DFT results

Crystal	Symmetry	System	Functional	Result	lab value
monoclinic Hf3N4Zr	C2/m, monoclinic	-	PBEsol	lattice constant a 10.57 Å; lattice constant b 3.185 Å; unit cell dimension c 5.521 Å; crystallographic density Dx 12.38 g/cc; mean nearest-neighbor separation 2.238 Å; cell angle beta (conventional cell) 100.0 °	-
tetragonal Cd2SeTe	P-4m2, tetragonal	-	MACE-MPA-0 (machine-learned potential)	E − E(R-3m) -163.8 meV per atom	-
Cd2YCP	P4mm	-	PBEsol	E_form 0.01 eV per atom	-
hexagonal CHfNZr	P-6m2, hexagonal	(0001) in-plane biaxial strain of -3%	MACE-MPA-0 (machine-learned potential)	V/N 12.0 Å3/atom	-
orthorhombic BiClO2Sr	Cmcm, orthorhombic	with the lattice vectors of SrBiO2Br	PBE	theoretical Eg (direct) 3.447 eV	unstrained BiClO2Sr (Cmcm): band gap 3.5 eV (powder)
rhombohedral PbPd5Si	R3m, rhombohedral	-	PBEsol	V/N 16.7 Å3/atom	-
monoclinic GeO7SnY2	Cm, monoclinic	(010) in-plane biaxial strain of -1.5%	HSE06@PBE	theoretical Eg (direct) 5.135 eV	-
trigonal ReSTe	P3m1, trigonal	-	PBE+D3(BJ)	crystallographic density Dx 9.520 g/cc; mean nearest-neighbor separation 2.527 Å; lattice constant a 3.278 Å; unit cell dimension c 25.94 Å; average nearest-neighbor distance at the 6-coordinate Re site 2.562 Å	-